Within r2SCAN meta-GGA, Zr3NiGe2Si2 [Pmm2] (at p = 15 GPa) is found to have a near-Fermi-level density of states (DOS, window half-width ≈ 0.2 eV) of 0.341 states/eV per atom.
Within v2-sregTM, NbRhNi2 [P4/mmm] is found to have a near-Fermi-level density of states (DOS, window half-width ≈ 0.2 eV) of 0.519 states/eV per atom and an average Fermi velocity of 2.322 10⁵ m/s.
Within PBEsol+SOC, NpCuSbO [P4/nmm] is found to have a near-Fermi-level density of states (DOS, window half-width ≈ 0.2 eV) of 1.459 states/eV per atom, a highest spin magnetic moment among all atomic sites of 3.007 μB and a largest orbital moment magnitude on any atom of 2.294 μB.
Within TASK, RhCo4 [I4/m] is found to have a near-Fermi-level density of states (DOS, window half-width ≈ 0.2 eV) of 0.898 states/eV per atom, a spin polarisation in the vicinity of the Fermi level of -72.36 % and a highest spin magnetic moment among all atomic sites of 1.961 μB.
LuPt2Al2 [P4/nmm] was studied in DFT-LDA (remark: doubtful), where its near-Fermi-level density of states (DOS, window half-width ≈ 0.2 eV) equals 0.463 states/eV per atom.
Au5Pd2Zn [I4/mmm] was studied in optPBE-vdW, where its near-Fermi-level density of states (DOS, window half-width ≈ 0.2 eV) equals 0.366 states/eV per atom.
V4RhPt [F-43m] was studied in TM, where its near-Fermi-level density of states (DOS, window half-width ≈ 0.2 eV) equals 0.893 states/eV per atom.
In experiments on Mn3Si (Fm-3m), the ordered moment is 1.72 μB (single crystal, for Mn, single-crystal neutron diffraction). Mn3Si [Fm-3m] was studied in r2SCAN meta-GGA, where its near-Fermi-level density of states (DOS, window half-width ≈ 0.2 eV) equals 0.573 states/eV per atom, its average Fermi velocity equals 2.630 10⁵ m/s, its spin polarisation in the vicinity of the Fermi level equals 59.69 % and its highest spin magnetic moment among all atomic sites equals 2.856 μB.